Computed values

ilmenite-type LiNbO$_3$
functional: r²SCAN+D3(BJ)
enthalpy of formation: -2.8 eV atom⁻¹
experimental value: LiNbO3 (rhombohedral, R3c): formation enthalpy -1342 kJ/mol, or -2.782 eV/atom (powder, 298 K, oxide melt solution calorimetry with thermochemical cycle)

ordered Hf$_{0.25}$Zr$_{0.75}$C (#65)
functional: optB88-vdW
enthalpy of formation: -1.1 eV atom⁻¹